Simulation summary

SCAN predicts that ordered Ge0.75Si0.25 [P3m1, #156] has a calculated band-gap energy of 0.3 eV.
HISS gives TaW2B6 [R-3m] (-1.5% uniaxial strain along [11-20]) a calculated band-gap energy of 0.0 eV.
optB88-vdW predicts that rock-salt YN [Fm-3m] (-1.5% uniaxial strain along [001]) has a calculated band-gap energy of 0.1 eV. When unstrained YN (Fm-3m) is measured, the band gap is 1.5 eV.
GLLB-SC gives Zn5CdTe5Se [Cm] a calculated band-gap energy of 1.3 eV.
LAK gives MoMnFeAl [P4mm, #99] (+2.4% biaxial strain parallel to (100)) a calculated band-gap energy of 0.0 eV.
HSE06 hybrid DFT gives Rb5AuI4 [I4/mmm, #139] (+1.5% biaxial strain parallel to (001)) a calculated band-gap energy of 3.5 eV.
SOGGA11-X gives delafossite AgAlO2 [R-3m, #166] (uniaxial strain ∥ [1-100]: -0.75%) a calculated band-gap energy of 4.9 eV. Measurements on unstrained AgAlO2 (R-3m) find an optical gap of 3.6 eV (powder, diffuse reflectance).
HSE06 hybrid DFT gives Lu2MnCo2 [Immm, #71] (remark: doubtful: it relaxed to a cell whose proportions differ from the given one's by over 8%) a calculated band-gap energy of 0.0 eV.
B3LYP gives ordered Al0.25In0.75P [Cm, #8] a calculated band-gap energy of 2.2 eV. As measured, Al0.25In0.75P (alloy, P63mc) has a band gap of 2.05 eV (nanostructure, 300 K, cathodoluminescence).
DD-RSH-CAM+SOC predicts that SnPb3F4Br4 [Cm] (-1.6% uniaxial strain along [010]) has a calculated band-gap energy of 3.5 eV.
HSE06 hybrid DFT gives MgZnIn4O8 [F-43m, #216] (uniaxial strain ∥ [111]: -1.5%) a calculated band-gap energy of 3.2 eV.
HSE06 hybrid DFT predicts that V2MnIr2Ru [I4mm, #107] has a calculated band-gap energy of 0.0 eV.
r²SCAN+D3(BJ)-ATM predicts that Pt4Au [R-3m] has a calculated band-gap energy of 0.0 eV.
HSE06 hybrid DFT gives FeAl [Imma, #74] (+3% biaxial strain parallel to (001)) (remark: doubtful: it relaxed to a cell whose proportions differ from the given one's by over 8%) a calculated band-gap energy of 0.0 eV. Experimentally, unstrained FeAl (Pm-3m) has a band gap of 0 eV (metallic, no gap).
r2SCAN meta-GGA predicts that Hf2Al [I4/mmm, #139] has a calculated band-gap energy of 0.0 eV.
HSE06 hybrid DFT predicts that Ta2AuGa [Cmm2] has a calculated band-gap energy of 0.0 eV.
DD-PBE0 predicts that AgMg2GaO4 [I-42m, #121] (+1.12% shear, axes [001] and [100]) has a calculated band-gap energy of 3.4 eV.
SCAN+rVV10 predicts that Mg2GeO4 [Cmc21] has a calculated band-gap energy of 4.2 eV. Experimentally, Mg2GeO4 (spinel, Fd-3m) has an optical gap of 5.1 eV (film, spectroscopic ellipsometry).
r2SCAN meta-GGA predicts that ordered ZnS0.5Se0.5 [Pmc21, #26] has a calculated band-gap energy of 2.3 eV.
AM05 gives CuSbS [C2/m] (at 3 GPa) a calculated band-gap energy of 0.0 eV.
HSE06 hybrid DFT predicts that RuPdNi2 [P4/mmm, #123] has a calculated band-gap energy of 0.0 eV.
TPSS predicts that Rb3AuI2 [Immm] has a calculated band-gap energy of 3.6 eV.
DFT-LDA gives Ti2W3 [R-3m, #166] (+2% biaxial strain parallel to (0001)) a calculated band-gap energy of 0.0 eV.
HSE06 hybrid DFT gives Li2Ag2TiS4 [C222, #21] a calculated band-gap energy of 2.5 eV.